Calculated properties

Rb2Mn3Se4 (C222)
functional: HSE06
calculated minimum direct band gap: 2.97 eV

TiInB (P63/mmc)
functional: r2SCAN
net magnetic moment μ: 0.00 μB/atom

beta-B2O3
functional: HSE06
calculated band gap: 10.73 eV
measured: B2O3 (phase not stated): band gap 9.0 eV

In2WO4 (Fd-3m, cubic)
functional: PBE
formation energy: -1.54 eV per atom

FeNbTe2 (P21/c)
functional: r²SCAN+rVV10
atomic volume: 23.8 Å3/atom
measured: volume 22.91 Å³/atom (293 K, diffraction)

SrTh2O2N2 (R-3m)
functional: G0W0 with the Bethe-Salpeter equation (from r²SCAN)
G0W0-BSE energy of the first direct exciton: 3.19 eV
calculated exciton binding energy Eb accounted for in the optical band gap: 0.37 eV

Al2(CN2)3 (C2/m)
functional: r2SCAN
atomic volume: 10.6 Å3/atom

matlockite-type SmOCl
functional: PBE
formation energy: -3.06 eV per atom
measured: formation enthalpy -992 kJ/mol (298 K)

KNbN2 (I-42d, tetragonal)
functional: PBE
atomic volume: 18.8 Å3/atom

YMnRuO6 (P-31c)
functional: r2SCAN
maximum atomic magnetic moment μ_max: 2.46 μ_B
magnetic polarization J: 0.00 T
lowest energy among non-FM spin configurations, referenced to FM: -45 meV per magnetic atom

Ag2CdI4 (I-4)
functional: HSE06
calculated minimum direct band gap: 2.86 eV

Ni4MnO5 (R-3m)
functional: r²SCAN+U
maximum atomic magnetic moment μ_max: 4.18 μ_B
magnetic polarization J: 0.00 T
lowest energy among non-FM spin configurations, referenced to FM: -105 meV per magnetic atom

KAuF4 (Cc, monoclinic)
functional: HSE06
calculated band gap: 4.87 eV

NaPbFe2O6 (Fm-3m)
functional: r2SCAN
net magnetic moment μ: 0.71 μB/atom

triclinic RuP4
functional: DD-r²SCANH with spin-orbit coupling
energy by which the lowest direct gap exceeds the band gap with the DD-r2SCANH functional: 0.20 eV

TiReGe (P-62m)
functional: r2SCAN
atomic volume: 15.0 Å3/atom